DFT results

[HSE] CdHgSTe(112̄0) [P3m1], slab thickness = 4.4 Å: E_vac − E_CBM = 3.41 eV
[GGA-PBE] ordered GaSe₀.₅S₀.₅, neutral point defect S_Se in a sheet, 32-atom supercell, elemental reference states: energy of formation = -0.13 eV
[BLYP] Sn₂SiGeO₈ [Pmmm]: compression modulus = 157 GPa
[GGA-PBE] GaAs(110), slab thickness = 4.1 Å: valence band maximum below the vacuum level = 5.22 eV; vs lab value: ionisation energy = 5.47 eV ((110) face)
[HSE06@PBE] rutile SnO2 [P42/mnm], (100) surface, 7.2 Å film: valence band maximum below the vacuum level = 9.17 eV; vs lab value: SnO2 (P42/mnm): ionisation energy = 7.9 eV
[GGA-PBE] FeVSi₂(100) [P2₁], slab thickness = 9.1 Å (remark: doubtful): DOS near EF (about ±0.2 eV) = 1.020 states/eV per atom
[PET-OMAD-S+D3(BJ) (machine-learned potential)] ordered AlAs₀.₂₅P₀.₇₅ [P4̄3m]: polycrystalline longitudinal sound velocity = 6.994 km s⁻¹, shear sound speed (polycrystalline) = 3.792 km s⁻¹, Debye temperature (elastic) = 460.4 K
[HSE06@PBE] alpha-CdSO₄(100), slab thickness = 13.0 Å: E_vac − E_CBM = 4.12 eV
[GGA-PBE] HfSi₂N₄ [Pm]: ΔEf = -1.07 eV per atom
[HSE] Sn₃PbSe₄ [Pm3̄m]: calculated VBM–CBM gap = 0.00 eV
[revPBE] ordered Ba₀.₅Sr₀.₅F₂(112̄0) [R3̄m], slab thickness = 8.6 Å: valence band maximum below the vacuum level = 6.29 eV
[r²SCAN] TaNbSi₂C₄ [P3m1]: DOS near EF (about ±0.4 eV) = 0.349 states/eV per atom
[HSEsol] Sb2SeTe2 [R-3m], sheet, 1 layer: calculated VBM–CBM gap = 1.12 eV; vs lab value: bulk Sb2SeTe2 (alloy, R-3m): band gap = 0.42 eV (98 K, FTIR)
[GGA-PBEsol] zircon-type HfSiO₄(110), slab thickness = 9.2 Å (remark: doubtful: it includes the strain energy of another functional's geometry): surface energy per unit area = 1.49 J/m^2
[r²SCAN] Cr, film with its surfaces parallel to the (001) planes, thickness ≈ 10 Å (remark: doubtful): DOS near EF (about ±0.2 eV) = 1.218 states/eV per atom
[GGA-PBE] AlCu(100) [C2/m], slab thickness = 4.3 Å: surface energy per unit area = 0.86 J/m^2